DFT results

Experiment gives undoped S3Ti (P21/m) a band gap of 1.3 eV. Calculations on an Ir atom occupying a Ti lattice site (IrTi) in S3Ti (P21/m, #11) (1 out of 8) with HSE06+D3(BJ) yield a theoretical maximum bandgap in the neighbourhood of the Fermi energy of 0.702 eV, a theoretical gap between the highest occupied and lowest unoccupied levels of 0.320 eV, a total magnetic moment per cell of 1 Bohr magnetons and a maximum local spin moment of 0.303 Bohr magnetons.
As measured, undoped Si (orthorhombic o-Si24 (CAS zeolite type), Cmcm) has a band gap of 1.3 eV (quasidirect, approximate). With HISS, we obtain for substitutional Re (ReSi) (site 2 of 3) in open-framework Si (Si24) (1 out of 36) a theoretical maximum bandgap in the neighbourhood of the Fermi energy of 0.964 eV, a theoretical gap between the highest occupied and lowest unoccupied levels of 0.964 eV, a total magnetic moment per cell of 1 Bohr magnetons and a maximum local spin moment of 0.741 Bohr magnetons.
Calculations on a neutral Sn vacancy in ZrSnS3Se (Imm2) (24-atom cell) with HSE06 yield a theoretical maximum bandgap in the neighbourhood of the Fermi energy of 0.765 eV and a theoretical gap between the highest occupied and lowest unoccupied levels of 0.765 eV.
Experimentally, undoped O4Pb3 (red lead, P42/mbc) has a band gap of 2.25 eV. With HSE06, we obtain for a Te atom occupying a Pb lattice site (TePb) (site 1 of 2) in O4Pb3 (Pbam, #55) (16.7% Te doping) a theoretical maximum bandgap in the neighbourhood of the Fermi energy of 1.270 eV and a theoretical gap between the highest occupied and lowest unoccupied levels of 1.270 eV.
Calculations on a Sb atom occupying a Se lattice site (SbSe) in ordered Cd0.5Zn0.5S0.75Se0.25 (P2, #3) (1 out of 4) with GGA-PBEsol (remark: doubtful: the moment doesn't fit the electron count, so bands are partly filled on this k-mesh) yield a theoretical maximum bandgap in the neighbourhood of the Fermi energy of 0.628 eV and a theoretical gap between the highest occupied and lowest unoccupied levels of 0.000 eV.
In experiments on undoped O3Y2 (Ia-3), the band gap is 5.6 eV (approximate). Calculations on a Se atom occupying an O lattice site (SeO) in cubic O3Y2 (Ia-3, #206) (1 out of 24) with LDA yield a theoretical maximum bandgap in the neighbourhood of the Fermi energy of 2.986 eV and a theoretical gap between the highest occupied and lowest unoccupied levels of 2.986 eV.
In the lab, GeS2 (amorphous) shows an optical gap of 3.07 eV (298 K, Tauc gap). With LDA, we obtain for GeS2 (Fdd2, #43) a theoretical maximum bandgap in the neighbourhood of the Fermi energy of 2.151 eV and a theoretical gap between the highest occupied and lowest unoccupied levels of 2.151 eV.
Calculations on a B atom occupying a Si lattice site (BSi) in thortveitite-type In2O7Si2 (1 out of 8) with MGGAC (remark: doubtful) yield a theoretical maximum bandgap in the neighbourhood of the Fermi energy of 2.320 eV.
Calculations on Br10NiY6 (P-1, #2) with DD-RSH-CAM yield a theoretical maximum bandgap in the neighbourhood of the Fermi energy of 1.410 eV and a theoretical gap between the highest occupied and lowest unoccupied levels of 1.410 eV.
With HSE06, we obtain for a Sb atom occupying an As lattice site (SbAs) (next to 4 Al) in Al2AsBP2 (P3m1, #156) (1 out of 8) a theoretical maximum bandgap in the neighbourhood of the Fermi energy of 0.761 eV and a theoretical gap between the highest occupied and lowest unoccupied levels of 0.761 eV.
Calculations on a neutral Mn interstitial in Mn2Cl2BrI (Cm) (24-atom cell) with HSE06 yield a theoretical maximum bandgap in the neighbourhood of the Fermi energy of 1.713 eV, a theoretical gap between the highest occupied and lowest unoccupied levels of 0.000 eV, a total magnetic moment per cell of 5 Bohr magnetons and a maximum local spin moment of 4.572 Bohr magnetons.
When undoped GaInO4Zn (phase not stated) is measured, the band gap is 3.4 eV. With HSE06, we obtain for a B atom occupying a Ga lattice site (BGa) in GaInO4Zn (R3m, #160) (1 out of 4) a theoretical maximum bandgap in the neighbourhood of the Fermi energy of 2.465 eV and a theoretical gap between the highest occupied and lowest unoccupied levels of 2.465 eV.
Experimentally, O2Ti (Pbcn) has a band gap of 3.18 eV (powder, nanostructure, valence-loss EELS and UV-VIS diffuse reflectance). Calculations on O2Ti-II (Pbcn, #60) with HSE06 yield a theoretical maximum bandgap in the neighbourhood of the Fermi energy of 4.239 eV and a theoretical gap between the highest occupied and lowest unoccupied levels of 4.239 eV.
Experiment gives CdIn2Se4 (phase not stated) a band gap of 1.55 eV (298 K). With HSE06, we obtain for CdIn2Se4 (I-42m) a theoretical maximum bandgap in the neighbourhood of the Fermi energy of 1.739 eV and a theoretical gap between the highest occupied and lowest unoccupied levels of 1.739 eV.
Calculations on a Fe atom occupying a Mo lattice site (FeMo) (site 3 of 3) in ordered W0.25Mo0.75SeTe (Pmm2, #25) (1 out of 6) with r²SCAN+rVV10 yield a theoretical maximum bandgap in the neighbourhood of the Fermi energy of 0.439 eV and a theoretical gap between the highest occupied and lowest unoccupied levels of 0.439 eV.
Measurements on undoped Mg3O8V2 (Cmce) find an optical gap of 3.85 eV (fundamental absorption boundary, optical absorption). With HISS, we obtain for a Ta atom occupying a vanadium lattice site (Ta_V) in Mg3O8V2 (Cmce, #64) (1 out of 4) a theoretical maximum bandgap in the neighbourhood of the Fermi energy of 5.904 eV and a theoretical gap between the highest occupied and lowest unoccupied levels of 5.904 eV.